Simulation summary

Ca2FeO4 [P21/c]
functional: r2SCAN+U
largest local moment: 3.28 Bohr magnetons
saturation magnetization: 0.00 T
energy by which FM order is favored over the best competing order: -34 meV per magnetic atom

AlB2-type WB2
functional: r2SCAN meta-GGA
net spin moment: 0.00 μ_B/atom

B2 MgAu [Pm-3m]
functional: DFT (PBE)
theoretical bandgap: 0.00 eV

BaCN2 [I4/mcm]
functional: r2SCAN+rVV10
elastic shear modulus: 31 GPa
Young's modulus E: 81 GPa

IrTeBr [P3m1]
functional: r2SCAN+rVV10
ρ: 8.64 g/cm^3
energy of cohesion: 4.16 eV per atom

HfB [R-3m]
functional: DFT (PBE)
elastic shear modulus: 112 GPa
Young's modulus E: 276 GPa

KNa2Cu3Te3 [P4/nmm]
functional: r2SCAN+rVV10
volume: 23.5 Å^3/atom

Rb3Ag3Sb2 [R-3m]
functional: HSE06 hybrid DFT
theoretical bandgap: 1.85 eV

CuMnO(PO4) [C2/c]
functional: r2SCAN meta-GGA
net spin moment: 0.38 μ_B/atom

Na4Al3Si3O12(O2) [C2], ion: Na, by: vacancy, directions: 1
functional: a learned potential (on structures that it relaxed and DFT didn't)
sodium vacancy migration energy E_m (machine-learning interatomic potential): 0.59 eV

KMoF4 [P21/c]
functional: r2SCAN+U
theoretical direct band gap: 3.96 eV

SbTeCl [P3m1]
functional: r2SCAN+D4
ρ: 5.00 g/cm^3
formation energy ΔE_cp relative to the most competing phases: 4 meV/atom

LaMgNi8B2 [P6/mmm]
functional: r2SCAN meta-GGA
discrepancy between the Ni d states below E_F and those of Cu: 1.02 eV

GdPtSi2 [Immm]
functional: r2SCAN meta-GGA
ρ: 9.31 g/cm^3
formation energy ΔE_cp relative to the most competing phases: 17 meV/atom
energy of cohesion: 5.78 eV per atom
DOS at the Fermi level: 0.23 per eV per atom

NbO-type WN
functional: r2SCAN meta-GGA
volume: 11.5 Å^3/atom
experiment: WN (P-6m2): volume = 10.23 Å³/atom (diffraction)

BaMo3Sb3 [P63/m]
functional: r2SCAN meta-GGA
net spin moment: 0.00 μ_B/atom

CaPdPb [P-62m]
functional: DFT (PBE)
volume: 24.0 Å^3/atom
experiment: volume = 23.00 Å³/atom (diffraction)

YbAs2O4Cl [Pnc2]
functional: r2SCAN meta-GGA
remark: the magnetic order is undecided
net spin moment: 0.12 μ_B/atom

FeTcF6 [P-1]
functional: r2SCAN+U
net spin moment: 0.12 μ_B/atom

CdMnTe2 [I-42d]
functional: r2SCAN+rVV10
volume: 32.6 Å^3/atom

NaMnTe2 [Pc]
functional: r2SCAN+rVV10
formation energy per atom: -0.56 eV per atom

LiIrGa2 [Fm-3m]
functional: r2SCAN meta-GGA
theoretical bandgap: 0.00 eV
experiment: band gap = 0 eV (a metal, no gap)

Na3ScCl6 [P21/c]
functional: DFT (PBE)
ρ: 2.20 g/cm^3
formation energy ΔE_cp relative to the most competing phases: 14 meV/atom
energy of cohesion: 3.57 eV per atom

Rb5Sc3Mo2S10 [C2/m]
functional: r2SCAN+rVV10
ρ: 3.85 g/cm^3
formation energy ΔE_cp relative to the most competing phases: 48 meV/atom
energy of cohesion: 4.58 eV per atom